| crystal | symmetry | system | functional | result | experimental value |
|---|---|---|---|---|---|
| ZrVC | R3m | - | PBEsol | DOS near EF (about ±0.2 eV) 0.825 states/eV per atom; average band velocity magnitude at EF 3.072 10⁵ m/s; G_Hill 60.35 GPa; modulus of elasticity (Hill average) 161.6 GPa; elastic modulus C11 296.3 GPa; elastic modulus C12 110.2 GPa | - |
| epsilon-HfH2 | I4/mmm | - | PBEsol | DOS near EF (about ±0.2 eV) 0.168 states/eV per atom; average band velocity magnitude at EF 5.022 10⁵ m/s; Drude plasma energy ħω_p averaged over directions 4.050 eV; in-plane Drude plasma frequency 4.004 eV; Drude plasma energy ħω_p along the c axis 4.141 eV; ρ0λ averaged over transport directions 18.66 10⁻¹⁶ Ω m² | - |
| K4ClF3 | Pm-3m | - | LAK | electron effective mass 0.52 mₑ | - |
| Nb | Im-3m | at 1.5 GPa | PBE | average volume per atom 18.0 Å^3/atom | Nb (Im-3m) at ambient pressure: volume = 18.07 Å³/atom (diffraction) |